LaMnSi (P4/nmm): calculated and measured properties

Lattice constant a. Calculations give 3.982 Å with DFT (PBEsol), 4.009 Å with DFT (PBE) and 3.957 Å with r2SCAN+D3(BJ). Experiment gives 4.181 Å.

Lattice constant c. Calculations give 7.452 Å with DFT (PBEsol) and 7.802 Å with DFT (PBE). In the lab it is 7.388 Å.

Net moment. Calculations give 0.584 μB/atom with AM05, 0.596 μB/atom with rev-vdW-DF2, 0.611 μB/atom with rVV10, 0.594 μB/atom with DFT (PBEsol), 0.656 μB/atom with rSCAN, 0.622 μB/atom with DFT (r2SCAN), 1.102 μB/atom with HSEsol, 0.653 μB/atom with r2SCAN+D3(BJ), 0.592 μB/atom with PBEsol+SOC, 0.631 μB/atom with vdW-DF-cx, 0.623 μB/atom with DFT (PBE), 0.601 μB/atom with DFT-LDA, 0.607 μB/atom with revPBE and 0 μB/atom with hybrid DFT (HSE06). Measurements give 0.08 μB (saturation moment per atom, PbFCl type).